{"compound": "Ba2ZnN2", "space_group": "I4/mmm", "method": "r2SCAN+rVV10", "hot-electron energy loss rate due to polar optical phonons [eV/ps]": 7.308, "mean time between polar phonon emissions by a hot electron [fs]": 5.0, "eff. mass of a hot conduction-band electron [mₑ]": 0.702, "inverse effective dielectric constant (1/ε∞ − 1/ε_0) for carrier cooling": 0.1216}
{"compound": "molybdenum disulfide", "space_group": "P6_3/mmc", "measured": "formation enthalpy = -0.939 eV/atom", "method": "r2SCAN+D4", "ΔEf [eV per atom]": -0.98}
{"compound": "Ba8HfSn7O24", "space_group": "Pm-3m", "method": "r²SCAN", "average volume per atom [Å³/atom]": 14.2}
{"compound": "Pb2YPdO6", "space_group": "Cmmm", "method": "r²SCAN", "crystal density [g/cm^3]": 8.13, "E_compound − E_competing phases [meV atom⁻¹]": 103, "atomization energy per atom [eV per atom]": 4.70, "density of states at the Fermi level [per eV per atom]": 0.19}
{"compound": "RbCuTiTe3", "space_group": "Pnna", "system": "gap: HSE06, wavelength: 589, thickness: 50", "method": "an independent-particle absorption spectrum (r2SCAN, shifted to HSE06's gap)", "calculated absorption onset relative to the band gap [eV]": 0.19, "optical constant n at 589 nm": 3.28, "Δn at 589 nm": 0.529}
{"compound": "LiCaHg", "space_group": "Imm2", "system": "wavelength: 633, thickness: 10", "method": "GGA-PBEsol", "lowest of the three principal plasma energies [eV]": 3.97, "ratio of the two largest principal plasma energies (smaller/larger)": 0.87, "R(633 nm) [%]": 79, "−ε′/ε″ (633 nm)": 1.85, "lightness L*": 90, "a* (+ red, − green)": 0.00}
{"compound": "defect chalcopyrite cadmium gallium selenide", "measured": "band gap = 2.47 eV (powder, 295 K, diffuse reflectance)", "method": "GW (G0W0@r2SCAN)", "calculated band-gap energy [eV]": 2.79}
{"compound": "HfSb", "space_group": "P63/mmc", "method": "r²SCAN", "magnetic moment [μ_B/atom]": 0.00}